First-principles data

With HSE03, we obtain for Fe<sub>2</sub>CoPdNi<sub>4</sub> (P4/mmm) (using the Fe<sub>2</sub>PtPdNi<sub>4</sub> cell parameters) a calculated band gap of 0.00 eV.

In experiments on PbHfO3 (Pbam), the volume is 13.97 Å³/atom (diffraction). Calculations on PbHfO3 (P4mm) with SevenNet-l3i5 (machine-learned potential) yield a volume of 14.5 Å³/atom.

Calculations on Zr<sub>2</sub>ScRu<sub>3</sub> (Immm) with vdW-DF (remark: doubtful: it includes the strain energy of another functional's geometry) yield an energy of formation of -0.49 eV/atom.

With PBEsol, we obtain for YSc2Al2N5 (C2/m) (-0.5% biaxial strain in the (001) plane) a hole mass (harmonic mean over directions) of 0.458 m_e, an energy relative to the unstrained cell of 0.880 meV/atom and a mean in-plane stress, positive in tension of -2.442 GPa.

With r2SCAN, we obtain for Hf<sub>2</sub>Pt<sub>2</sub>Co<sub>2</sub>ZnGa (P-4m2) (at p = 4.5 GPa) a calculated band gap of 0.00 eV.

With r2SCAN, we obtain for LiSeAsTe (Cm) a volume of 24.5 Å³/atom.

With r2SCAN, we obtain for Sc<sub>3</sub>GaAl<sub>2</sub>N<sub>6</sub> (Cm) (+1.6% uniaxial deformation along [001]) a hole mass (harmonic mean over directions) of 0.646 m_e, an energy relative to the unstrained cell of 2.391 meV/atom and a uniaxial stress, positive in tension of 4.159 GPa.

Calculations on ordered Mg<sub>0.4</sub>Hg<sub>0.6</sub>S<sub>0.8</sub>Se<sub>0.2</sub> (I-4m2) with PET-OMat-S (machine-learned potential) (remark: without LO-TO splitting) yield a top optical phonon of 337 cm-1.

Calculations on MgMn<sub>4</sub>S<sub>3</sub>Se<sub>2</sub> (R3m) (using the MgCd<sub>4</sub>S<sub>3</sub>Se<sub>2</sub> cell parameters) with HSE06 yield a net moment of 2.00 μB/atom.

With TM, we obtain for Ta<sub>2</sub>MoS<sub>4</sub>Se<sub>2</sub> (P-6m2) (ε<sub>biax</sub> = +3% in the (0001) plane, all other strains zero) a density of states within about 0.2 eV of the Fermi level of 0.609 states/eV per atom.

Calculations on BaPbHgO2Cl2 (Cm) with GW (G0W0@r²SCAN) yield a calculated band gap of 4.28 eV.

With r2SCAN, we obtain for Co<sub>6</sub>PdRu (Pmm2) a volume of 11.8 Å³/atom.

With PBEsol, we obtain for ditantalum nitride (P-31m) (-2.4% uniaxial deformation along [1-100]) (remark: doubtful) an energy relative to the unstrained cell of 8.198 meV/atom.

Calculations on Hg<sub>3</sub>Zn<sub>3</sub>SSe<sub>5</sub> (P3m1) (+2.4% (0001) biaxial strain) with r2SCAN yield a lattice constant a of 4.238 Å, a lattice constant c of 20.29 Å, a density of 6.445 g/cm³, a mean distance to the nearest neighbour of 2.527 Å, a shortest distance from Zn to its first shell of neighbours of 2.461 Å and a longest distance from Zn to its first shell of neighbours of 2.549 Å.

Calculations on Ir3Te4 (R-3m) with r2SCAN yield a lattice constant a of 3.984 Å, a lattice constant c of 36.48 Å, a density of 10.80 g/cm³, a mean distance to the nearest neighbour of 2.635 Å, a shortest distance from Te to its first shell of neighbours of 2.666 Å and a longest distance from Te to its first shell of neighbours of 2.689 Å.

As measured, unstrained BiFeO3 (R3c) has a volume of 12.48 Å³/atom (diffraction). With r2SCAN, we obtain for rhombohedral BiFeO3 (R3c) (-2% biaxial strain in the (11-20) plane) a volume of 12.1 Å³/atom.

With r2SCAN, we obtain for Ta<sub>7</sub>Au<sub>6</sub> (R-3m) a density of states within about 0.4 eV of the Fermi level of 0.761 states/eV per atom.

With PBEsol, we obtain for ordered In<sub>0.25</sub>Al<sub>0.5</sub>Ga<sub>0.25</sub>Sb<sub>0.75</sub>As<sub>0.25</sub> (Pm) (-1% (001) biaxial strain) an energy relative to the unstrained cell of 1.948 meV/atom and a mean in-plane stress, positive in tension of -1.056 GPa.

Calculations on La<sub>3</sub>Pt<sub>2</sub>O<sub>7</sub> (I4/mmm) (using the La<sub>3</sub>Ni<sub>2</sub>O<sub>7</sub> cell parameters) with PBEsol yield a calculated band gap of 0.00 eV.

Calculations on Ba<sub>2</sub>CuP<sub>2</sub> (Cmc2<sub>1</sub>) ([100]–[001] shear strain: +4.5%) with r2SCAN yield a mean distance to the nearest neighbour of 2.661 Å, a shortest distance from P to its first shell of neighbours of 2.282 Å and a longest distance from P to its first shell of neighbours of 2.323 Å.

With PBEsol, we obtain for Sr4Pd8Bi3Sb (Fmm2) (-3% biaxial strain in the (010) plane) a density of states within about 0.4 eV of the Fermi level of 0.481 states/eV per atom, an energy relative to the unstrained cell of 12.82 meV/atom and a mean in-plane stress, positive in tension of -2.937 GPa.

With HSE06, we obtain for GeS<sub>3</sub> (P2<sub>1</sub>/m) (remark: doubtful) a calculated smallest direct gap of 0.571 eV.

With DD-RSH-CAM, we obtain for B<sub>4</sub>P<sub>3</sub>As (I-42m) (-1% uniaxial deformation along [001]) a calculated smallest direct gap of 1.874 eV.

Calculations on B2Ba2CuO6 (R-3m) with PBEsol+SOC yield a density of states within about 0.4 eV of the Fermi level of 0.212 states/eV per atom, a largest spin moment on one atom of 0.638 μB and a largest orbital moment on one atom, in size of 0.093 μB.

Calculations on CI<sub>5</sub>NS<sub>2</sub> (P-1) with GAM (remark: doubtful: it includes the strain energy of another functional's geometry) yield an energy of formation of 0.08 eV/atom.

Measurements on C6H2Br2N2O (P212121) at ambient pressure find a volume of 13.87 Å³/atom (200 K, diffraction). With r²SCAN+D3(BJ)-ATM, we obtain for C<sub>6</sub>H<sub>2</sub>Br<sub>2</sub>N<sub>2</sub>O (P2<sub>1</sub>2<sub>1</sub>2<sub>1</sub>) (at p = 3 GPa) a volume of 12.1 Å³/atom.

When unstrained Bi2O3 (α, monoclinic, P21/c) is measured, the band gap is 2.8 eV. With evGW0@r²SCAN, we obtain for monoclinic bismuth oxide (-1% uniaxial deformation along [100]) a calculated band gap of 3.28 eV.

With MACE-MPA-0 (machine-learned potential), we obtain for AgInOS (P21/c) (remark: doubtful) a volume of 20.5 Å³/atom.

With r²SCAN+D3(BJ), we obtain for C24H12B2N4S4 (P-1) (at 1 GPa) a calculated band gap of 0.68 eV.

Measurements on unstrained Sr2Zn2As3 (C2/m) find a volume of 23.86 Å³/atom (173 K, diffraction). Calculations on Sr<sub>2</sub>Zn<sub>2</sub>As<sub>3</sub> (C2/m) (-2.4% (001) biaxial strain) with PBEsol yield a volume of 22.6 Å³/atom.

With mBEEF, we obtain for SnMoSe<sub>4</sub> (I4<sub>1</sub>md) (remark: doubtful: the gap is so narrow that the bands may be crossed or inverted) a calculated smallest direct gap of 0.215 eV.

With HSE06, we obtain for KRhS<sub>2</sub> (R3m) a volume of 20.0 Å³/atom.